First-principles data

1. NiAs-type AuSn: PET-OMat-S (machine-learned potential) G_Hill 19.22 GPa, VRH-averaged elastic modulus E 52.61 GPa, C11 84.06 GPa, C12 56.46 GPa, C13 50.04 GPa, C33 127.2 GPa; vs observed: Young's modulus = 71 GPa (δ, polycrystal, resonance)
2. Au8O3S (P-42m): MACE-MPA-0 (machine-learned potential) G_Hill 5.24 GPa, VRH-averaged elastic modulus E 15.37 GPa, C11 83.28 GPa, C12 73.35 GPa, C13 71.53 GPa, C33 80.51 GPa
3. anti-K2NiF4-type Ca4As2O: LDA G_Hill 47.56 GPa, VRH-averaged elastic modulus E 114.8 GPa, C11 147.7 GPa, C12 22.58 GPa, C13 30.48 GPa
4. NiCuSnBi (Pmm2): PET-OMat-S (machine-learned potential) G_Hill 33.80 GPa, VRH-averaged elastic modulus E 88.93 GPa, Hill-averaged Poisson ratio 0.316, longitudinal acoustic velocity (polycrystalline average) 3.616 km/s, polycrystalline transverse sound velocity 1.877 km/s, θ_D^el 232.5 K
5. Sc2PI3 (P4/mmm): MACE-MPA-0 (machine-learned potential) G_Hill 24.68 GPa, VRH-averaged elastic modulus E 61.35 GPa, C11 77.76 GPa, C12 24.72 GPa, C13 7.84 GPa, C33 124.8 GPa
6. ordered HgSe0.4Te0.6 (I-4m2): PET-OMAD-S (machine-learned potential) G_Hill 12.20 GPa, VRH-averaged elastic modulus E 33.51 GPa, C11 66.56 GPa, C12 26.13 GPa, C13 39.65 GPa, C33 51.72 GPa
7. AlGa2As3 (P3m1): GFN1-xTB (tight binding) G_Hill 28.55 GPa, VRH-averaged elastic modulus E 73.54 GPa, Hill-averaged Poisson ratio 0.288, Vickers hardness (empirical model) 4.311 GPa, longitudinal acoustic velocity (polycrystalline average) 4.534 km/s, polycrystalline transverse sound velocity 2.474 km/s
8. yttrium monoaluminate (YAlO3) (R32): SevenNet-0 (machine-learned potential) G_Hill 73.52 GPa, VRH-averaged elastic modulus E 192.2 GPa, C11 291.4 GPa, C12 134.4 GPa, C13 111.6 GPa, C33 219.5 GPa
9. Cs4BiVCl12 (R-3m): MACE-MPA-0 (machine-learned potential) G_Hill 4.30 GPa, VRH-averaged elastic modulus E 10.07 GPa, C11 15.70 GPa, C12 3.97 GPa, C13 2.35 GPa, C33 4.96 GPa
10. TaNiSi (F-43m): PET-OMat-S (machine-learned potential) G_Hill 65.11 GPa, VRH-averaged elastic modulus E 175.9 GPa, C11 278.0 GPa, C12 155.8 GPa, C44 67.91 GPa, Hill-averaged Poisson ratio 0.351
11. FeSi-type RuSi (P213): LDA G_Hill 115.7 GPa, VRH-averaged elastic modulus E 298.3 GPa, C11 343.6 GPa, C12 182.7 GPa, C44 147.6 GPa
12. ordered Cd0.2Hg0.8S (P3m1): PET-OMat-S (machine-learned potential) G_Hill 16.10 GPa, VRH-averaged elastic modulus E 43.65 GPa, C11 72.32 GPa, C12 42.20 GPa, C13 35.48 GPa, C33 84.32 GPa
13. ordered PdGe0.25Si0.75 (R3): SevenNet-l3i5 (machine-learned potential) G_Hill 13.40 GPa, VRH-averaged elastic modulus E 39.18 GPa, C11 206.9 GPa, C12 167.1 GPa, C13 156.2 GPa, C33 181.2 GPa
14. TaHg3 (Pm-3m): GGA-PBE G_Hill 39.57 GPa, VRH-averaged elastic modulus E 106.0 GPa, C11 146.9 GPa, C12 91.78 GPa, C44 50.43 GPa, Hill-averaged Poisson ratio 0.340
15. niobium(V) fluoride (NbF5) (I4/m): PBE+D3(BJ) G_Hill 14.96 GPa, VRH-averaged elastic modulus E 36.03 GPa, C11 12.86 GPa, C12 6.08 GPa, C13 3.76 GPa
16. InAl3O6 (Cm): SevenNet-l3i5+D3(BJ) (machine-learned potential) G_Hill 74.05 GPa, VRH-averaged elastic modulus E 193.2 GPa, Hill-averaged Poisson ratio 0.304, longitudinal acoustic velocity (polycrystalline average) 7.611 km/s, polycrystalline transverse sound velocity 4.037 km/s, θ_D^el 610.3 K
17. Ba3Zr2S4Te3 (I4mm): PET-OMAD-S (machine-learned potential) G_Hill 16.64 GPa, VRH-averaged elastic modulus E 43.55 GPa, C11 81.28 GPa, C12 10.68 GPa, C13 26.18 GPa, C33 53.83 GPa
18. magnesium aluminium oxide (MgAl2O4) (Fd-3m), keeping the MgRh2O4 lattice: GGA-PBEsol G_Hill 80.34 GPa, VRH-averaged elastic modulus E 188.8 GPa, C11 158.1 GPa, C12 66.16 GPa, C44 116.7 GPa; vs observed: unstrained MgAl2O4 (Fd-3m): C11 = 283 GPa (single crystal, 295 K, Brillouin scattering); unstrained MgAl2O4 (cubic, Fd-3m): shear modulus = 107 GPa (polycrystal, 293 K); unstrained MgAl2O4 (spinel, Fd-3m): Young's modulus = 260 GPa (typical, dense ceramic), C12 = 153.72 GPa (single crystal, 298 K), C44 = 156.2 GPa (single crystal, 298 K, adiabatic, natural crystal disordered by heating, 23% inversion, resonance)
19. Cd2HfTiO6 (R3): MACE-MPA-0 (machine-learned potential) G_Hill 40.42 GPa, VRH-averaged elastic modulus E 108.1 GPa, C11 209.4 GPa, C12 116.7 GPa, C13 57.68 GPa, C33 150.1 GPa
20. Sn4S7Se (R3m): PET-MAD-S 1.6 (machine-learned potential) G_Hill 27.72 GPa, VRH-averaged elastic modulus E 69.20 GPa, C11 86.56 GPa, C12 26.57 GPa, C13 22.34 GPa, C33 96.88 GPa
21. InAlO3 (R3): SevenNet-0 (machine-learned potential) G_Hill 74.62 GPa, VRH-averaged elastic modulus E 191.1 GPa, C11 304.9 GPa, C12 124.7 GPa, C13 63.65 GPa, C33 222.5 GPa
22. trigonal elemental selenium: PBE+D3 (remark: doubtful: it relaxed to a cell whose proportions differ from the given one's by over 8%) G_Hill 15.75 GPa, VRH-averaged elastic modulus E 37.61 GPa, C11 26.18 GPa, C12 6.41 GPa, C13 17.31 GPa; vs observed: shear modulus = 6.46 GPa (gray), Young's modulus = 23.4 GPa (trigonal, isotropic value calculated from elastic data), C11 = 18.7 GPa (hexagonal, single crystal, 300 K), C12 = 6.6 GPa (at room temperature, on a single crystal), C13 = 26.2 GPa (hexagonal, single crystal, 300 K)
23. CoAl2 (P-3m1): PET-OMat-S (machine-learned potential) G_Hill 51.20 GPa, VRH-averaged elastic modulus E 133.9 GPa, C11 179.9 GPa, C12 102.8 GPa, C13 52.01 GPa, C33 272.5 GPa
24. cubic caesium lead bromide, under 2 GPa pressure: PET-MAD-S 1.6+D3(BJ) (machine-learned potential) G_Hill 10.03 GPa, VRH-averaged elastic modulus E 27.02 GPa, C11 64.71 GPa, C12 11.87 GPa, C44 4.53 GPa, Hill-averaged Poisson ratio 0.347; vs observed: CsPbBr3 (Pm-3m): C44 = 2.45 GPa (at 420 K, by inelastic neutron scattering, on a single crystal); CsPbBr3 (Pnma) at ambient pressure: Young's modulus = 15.8 GPa